compound; space group; case; measured; theory; remark; result
MgB4; Pnma; -; a = 5.464, b = 4.428, c = 7.472 Å (diffraction, on the paper's own axes); revTPSS; -; "unit-cell edge length a 5.380 Å; unit-cell edge length b 4.379 Å; lattice parameter c 7.498 Å"
Na3Sn2ClF6; R-3c; -; a = 5.741, c = 43.503 Å (296 K, X-ray diffraction); r²SCAN; -; "unit-cell edge length a 5.734 Å; lattice parameter c 42.890 Å"
hexagonal close-packed Mg; -; -; volume 23.24 Å³/atom (diffraction); vdW-DF2; -; atomic volume 23.1 Å³ per atom
beta-NaBH4; P4_2/nmc; -; -; r²SCAN; in the model cell's axes, which needn't be the real crystal's; "single-crystal elastic constant C11 44.2 GPa; single-crystal elastic constant C12 7.7 GPa; single-crystal elastic constant C13 12.0 GPa; single-crystal elastic constant C33 49.2 GPa; single-crystal elastic constant C44 9.9 GPa; single-crystal elastic constant C66 8.9 GPa"
NaMnF3; Pnma; -; -; HSE06; -; calculated smallest direct gap 5.02 eV
EuLi2GeS4; I-42m; -; -; r2SCAN+D4; in its own antiferromagnetic order; net spin moment 0.00 μB per atom
B1 NaF; -; -; highest zone-centre phonon 250.5 cm⁻¹; PET-OMAD, harmonic, on a structure that the potential relaxed and DFT didn't; without LO-TO splitting; top zone-centre optical mode 237 1/cm
LiCaAlF6; P-31c; -; -; r2SCAN0; -; B0 77 GPa
skutterudite Ru4CeP12; -; -; -; rev-vdW-DF2; -; μ_spin(Ce) 0.00 μ_B
full-Heusler TiCo2Si; -; -; -; rev-vdW-DF2; -; atomic volume 11.7 Å³ per atom
Ag2KSbS4; I-42m; after r2SCAN+rVV10 structural relaxation; -; DD-RSH-CAM with spin-orbit coupling; -; calculated smallest direct gap 2.70 eV
rock-salt NaH; -; -; a = 4.89 Å (rock salt); r2SCAN0; -; unit-cell edge length a 4.783 Å
σ-AlTa2; -; -; formation enthalpy -34.2 kJ/mol (298 K, Knudsen effusion mass spectrometry); PBEsol; -; E_f -0.24 eV per atom
chalcopyrite CdSiAs2; I-42d; -; electronic permittivity 11.6 (in the basal plane); r2SCANh; -; high-frequency relative permittivity 10.5
A15 Nb3Sn; Pm-3n; -; NbSn0.3333 (alloy, Pm-3n): formation enthalpy -21.59 kJ/mol (298 K, Knudsen effusion mass spectrometry at high temperature); revPBE; -; E_f -0.16 eV per atom
alpha-Li3BO3; -; -; -; r2SCAN0; -; calculated band gap 8.53 eV
CuV2S4; Fd-3m; -; -; rev-vdW-DF2; -; "μ_spin(Cu) 0.00 μ_B; μ_spin(V) 1.08 μ_B"
potassium red bronze (Mo3KO9); -; -; -; RPBE; -; net spin moment 0.00 μB per atom
melilite-type CdSr2Ge2OS6; -; -; band gap 3.13 eV (tetragonal); r2SCAN0; -; calculated smallest direct gap 4.75 eV
C15 Pt2Gd; -; -; -; RPBE; -; μ_spin(Gd) 6.95 μ_B
PbFCl-type BaClF; -; -; a = 4.39, c = 7.23 Å (E0_1 type); r2SCAN0; -; "unit-cell edge length a 4.394 Å; lattice parameter c 7.219 Å"
bowieite (Rh2S3); -; -; volume 15.54 Å³/atom (diffraction); vdW-DF-cx; -; atomic volume 15.5 Å³ per atom
PdPb2; I4/mcm; -; -; r²SCAN; -; energy required to separate the solid into free neutral atoms 3.46 eV per atom
perovskite MgKF3; -; -; C44 49.83 GPa; PBE+D3; -; "single-crystal elastic constant C33 133 GPa; single-crystal elastic constant C44 45.7 GPa; single-crystal elastic constant C66 45.7 GPa"
AlB2-type ZrB2; -; -; shear modulus 220 GPa (ceramic, >95% dense), Young's modulus 503 GPa (hexagonal), Poisson's ratio 0.14 (298 K), C11 568 GPa (hexagonal), C12 56.9 GPa (single crystal, 300 K), C13 120.5 GPa (single crystal, 300 K); PBEsol; -; "shear modulus (isotropic average) 242 GPa; orientation-averaged Young's modulus 550 GPa; isotropic Poisson ratio ν 0.135; single-crystal elastic constant C11 586 GPa; single-crystal elastic constant C12 58.2 GPa; single-crystal elastic constant C13 130 GPa"
inverse spinel In2MgS4; Imma; -; -; r2SCAN0; -; calculated band gap 3.07 eV
gahnite (Al2ZnO4); -; -; volume 9.44 Å³/atom (diffraction); revTPSS; -; atomic volume 9.6 Å³ per atom
Fe2SrAs2; I4/mmm; -; -; r²SCAN; in its own antiferromagnetic order; net spin moment 0.00 μB per atom
Sr2Co2O5; Ima2; -; -; BLYP; -; calculated band gap 0.00 eV
eta-carbide-type Ni2Ti4O; -; -; -; AM05; -; net spin moment 0.00 μB per atom
alpha-CsCl; Pm-3m; -; zone-centre LO phonon 165 cm⁻¹ (CsCl type, infrared reflectivity oscillator fit); r2SCAN0; -; "ω_max(Γ) with LO-TO splitting 159 1/cm; νLO(Γ) 159 1/cm"
NaCl-type CsH; -; -; volume 32.40 Å³/atom (diffraction); PBE0; -; atomic volume 32.7 Å³ per atom